Crystal  Symmetry  System  Functional  Remark  Result  observed
Ta1 Te6 Zr2  C2/m, monoclinic  under +4.5% shear between [100] and [010]  OFR2  -  density of electronic states g(E) within roughly 0.2 eV on either side of the Fermi level 0.466 states/eV per atom  -
Mo2 Ni2 W1  I4mm, tetragonal  -2.4% [001] uniaxial strain  LDA  -  density of electronic states g(E) within roughly 0.2 eV on either side of the Fermi level 0.351 states/eV per atom  -
Bi2O2Te (bismuth oxytelluride)  I4/mmm, tetragonal  biaxial ε∥ = +1.6%, (100) plane  r2SCAN  -  density of electronic states g(E) within roughly 0.2 eV on either side of the Fermi level 0.036 states/eV per atom; energy relative to the unstrained structure 3.879 meV/atom; average in-plane stress (tensile positive) 2.006 GPa  -
B3 Nb2 Zr2  C2/m, monoclinic  at the lattice parameters of Zr2Nb2C3  WC  -  density of electronic states g(E) within roughly 0.2 eV on either side of the Fermi level 0.592 states/eV per atom  -
Bi1 La3 Sb3 Y1  Amm2, orthorhombic  -  HSE06  -  density of electronic states g(E) within roughly 0.2 eV on either side of the Fermi level 0.073 states/eV per atom  -
Ge1 Si7  R-3m, rhombohedral  biaxial ε∥ = +2.4%, (0001) plane  GFN1-xTB (tight binding)  -  density of electronic states g(E) within roughly 0.2 eV on either side of the Fermi level 0.717 states/eV per atom; energy relative to the unstrained structure 15.16 meV/atom; average in-plane stress (tensile positive) 4.131 GPa  -
AlB2-type chromium diboride  P6/mmm, hexagonal  biaxial ε∥ = +3%, (0001) plane  PBEsol+SOC  -  density of electronic states g(E) within roughly 0.2 eV on either side of the Fermi level 0.842 states/eV per atom; largest atomic spin magnetic moment 0.283 μ_B; maximum absolute local orbital moment 0.014 μ_B  unstrained CrB2 (hexagonal C32 (AlB2-type), P6/mmm): ordered moment 0.5 μB (single crystal, for Cr, neutron scattering)
C1 Hf1 N1 Zr1  P4mm, tetragonal  -  HSE12s  -  density of electronic states g(E) within roughly 0.2 eV on either side of the Fermi level 0.155 states/eV per atom  -
Zr2WCo3AlGe2  Pm  -  HSE03  -  density of electronic states g(E) within roughly 0.2 eV on either side of the Fermi level 0.362 states/eV per atom; spin polarization near the Fermi level 1.57 %; largest atomic spin magnetic moment 1.793 μ_B  -
InCoF6  R-3  -  WC  doubtful: the average over energy may be far from the value at the Fermi level itself, and can even change the other way  density of electronic states g(E) within roughly 0.2 eV on either side of the Fermi level 0.709 states/eV per atom  -
Ag1 Ni1 Rh1 W1  P4mm, tetragonal  -  HSE06  -  density of electronic states g(E) within roughly 0.2 eV on either side of the Fermi level 0.765 states/eV per atom; average Fermi velocity 4.132 10⁵ m/s  -
Ca1 Cu1 O1 Se1  P4/nmm, tetragonal  -  MS-B86bl  -  density of electronic states g(E) within roughly 0.2 eV on either side of the Fermi level 0.886 states/eV per atom  -